First-principles data

| Crystal | Symmetry | Case | Theory | Remark | Result | measured |
|---|---|---|---|---|---|---|
| metallic silver | - | film, in (111) orientation,, approx. thickness 12 Å, Au instead of the outermost Ag | PW91 | - | DOS within ~0.2 eV of E_F 0.289 states/eV per atom | - |
| anhydrite (anhydrous calcium sulfate) | Cmcm, no. 63 | (001) facet, film thickness 3.5 Å | DFT-LDA | - | E_vac − E_CBM 2.29 eV | - |
| CuZr₂Se₄ | Fd3̄m, no. 227 | - | MACE-MPA-0 (machine-learned potential) | - | V/N 23.6 Å3/atom | - |
| Al₆MoTi | C2/m, no. 12 | neutral vacancy on the aluminum sublattice (next to 8 Al, 1 Mo and 3 Ti), 24-atom supercell | DFT (PBEsol) | - | DOS within ~0.4 eV of E_F 0.417 states/eV per atom | - |
| ordered Mo₀.₂₅W₀.₇₅S₂ | Imm2, no. 44 | neutral vacancy on the sulfur sublattice (site 1 of 4), relative to the pure elements, supercell of 24 atoms | PET-OMat-S+D3(BJ) (machine-learned potential) | - | formation energy 3.56 eV | - |
| dinickel silicide(100) surface | Pnma, no. 62 | film thickness 7.4 Å | DFT (PBEsol) | - | DOS within ~0.2 eV of E_F 0.638 states/eV per atom | - |
| Ru₂CrLi | Fm3̄m, no. 225 | ruthenium-site iridium, substitution level 1/16 | DFT (PBE) | - | DOS within ~0.4 eV of E_F 0.771 states/eV per atom | - |
| GeHfN₂O | Cm, no. 8 | - | MACE-MPA-0+D3(BJ) (machine-learned potential) | - | K_0 84 GPa | - |
| hafnium disilicide | C2/c, no. 15 | silicon-site bismuth (next to 4 Hf and 4 Si), substitution level 1/20 | DFT (PBEsol) | - | DOS within ~0.4 eV of E_F 0.300 states/eV per atom | - |
| Ta2O5 | Cmmm | (010) surface, 13.0 Å film | RPBE | - | VBM depth below vacuum 5.43 eV | - |
| Cr₂AsPS₈ | - | two-dimensional structure | DFT (PBE) | - | largest atomic spin magnetic moment 2.655 μB | - |
| Al₃Ga₂InAs₆ | Cm, no. 8 | - | DFT (PBEsol) | - | formation enthalpy -0.35 eV atom⁻¹ | - |
| ordered Na₀.₅Li₀.₅GeSiN₃ | Cm, no. 8 | nitrogen-site carbon (next to 2 Ge), 16.7% C substitution | PBE+D3 | - | cell spin magnetic moment 1 μB; largest atomic spin magnetic moment 0.726 μB | - |
| Pd₅PtSi₃ | Cm, no. 8 | - | RPBE | - | DOS within ~0.4 eV of E_F 0.209 states/eV per atom | - |
| SrScSi4 | I-4m2 | (100) surface, 8.4 Å film | DFT (PBEsol) | - | workfunction 3.41 eV | - |
| theta-CuAl₂(100) surface | I4/mcm, no. 140 | film thickness 9.1 Å | PET-OMat-S (machine-learned potential) | - | surface energy γ 1.23 J m-2 | - |
| BiSb₅Se₆Te₃ | - | two-dimensional structure | DFT (PBEsol) | doubtful: it includes the strain energy of another functional's geometry | enthalpy of mixing from the two-dimensional end members Bi₂Se₂Te and Sb₂Se₂Te of the same structure type -0.443 meV/atom | - |
| Ga₂InAs₂Sb | P3m1, no. 156 | neutral indium on the arsenic site (next to 3 Ga and 1 In), 24-atom supercell | DFT-LDA | - | DOS within ~0.4 eV of E_F 0.225 states/eV per atom | - |
| Fe3Ni2 | C2/m | - | EAM (force field) | - | modulus of rigidity (Hill average) 50.37 GPa; modulus of elasticity (Hill average) 135.6 GPa; VRH Poisson's ratio 0.346; longitudinal sound velocity v_l (polycrystalline) 5.118 km s⁻¹; speed of sound (shear waves, polycrystal) 2.485 km s⁻¹; Debye characteristic temperature from elastic data 367.3 K | Fe0.60Ni0.40 (alloy, Fm-3m): shear modulus = 72 GPa (paramagnetic-state modulus) |
| Sn₂NiPtHf₂ | R3m, no. 160 | - | DFT (PBEsol) | - | cell length a 4.368 Å; cell length c 21.39 Å; crystallographic density D_x 11.95 g/cm³; mean NN distance 2.631 Å; smallest interatomic separation 2.592 Å | - |
| hexagonal nickel monoselenide(101̄0) surface | - | film thickness 12.5 Å | DFT-LDA | - | surface energy γ 0.77 J m-2 | - |
| perovskite MgGeO3 | Pnma | (001) surface, 7.4 Å film | DFT (PBEsol) | - | E_vac − E_CBM 4.85 eV | - |
| MoW₂S₅Se | - | sulfur-site bismuth (site 4 of 5) in a sheet, substitution level 1/15 | WC | doubtful | E_vac − E_CBM 5.66 eV | - |
| BiSbSeTe₂ | - | neutral vacancy on the tellurium sublattice (site 4 of 4) in a sheet, relative to the pure elements, supercell of 20 atoms | r²SCAN+D3(BJ) | doubtful: it includes the strain energy of another functional's geometry | formation energy 1.38 eV | - |
| SrPtAs | P63/mmc | - | DFT (r2SCAN) | - | cell length a 4.264 Å; cell length c 9.038 Å | a = 4.245, c = 8.951 Å (single crystal, 298 K, single-crystal X-ray diffraction) |
| AlMg₂N₂I | I4̄m2, no. 119 | magnesium-site lithium (4-fold site), substitution level 1/10 | DFT (PBEsol) | - | ΔE_sub 2.04 eV | - |
| ScBAs2 | Cm | neutral O interstitial, 36-atom cell | DFT (r2SCAN) | - | DOS within ~0.4 eV of E_F 0.209 states/eV per atom | - |
| ordered Sb₂Se₀.₅Te₂.₅ | P1, no. 1 | neutral vacancy on the antimony sublattice (site 3 of 4), relative to the pure elements, supercell of 30 atoms | PET-MAD-S 1.6 (machine-learned potential) | - | formation energy 1.30 eV | - |
| SnGe₂N₄ | Pm, no. 6 | - | hybrid DFT (HSE06) | - | calculated band-gap energy 2.49 eV | - |
| ordered W₀.₅Mo₀.₅C | P3̄m1, no. 164 | carbon-site boron, substitution level 1/18 | DFT-LDA | - | cell length a 2.888 Å; cell length c 5.688 Å; ⟨d⟩ from the doped site to its 6 NNs 2.221 Å; volume change per atom 0.529 % | - |
| PdNi2 | P-3m1 | (10-10) surface, 11.4 Å film | revPBE | - | DOS within ~0.2 eV of E_F 1.612 states/eV per atom; DOS spin polarization near E_F -76.37 %; largest atomic spin magnetic moment 0.876 μB | - |
| GaSc₂N₃ | P3̄m1, no. 164 | - | hybrid DFT (HSE06) | - | calculated widest gap in the density of states around E_F 1.865 eV; calculated energy of the lowest unoccupied state relative to the highest occupied state 1.865 eV | - |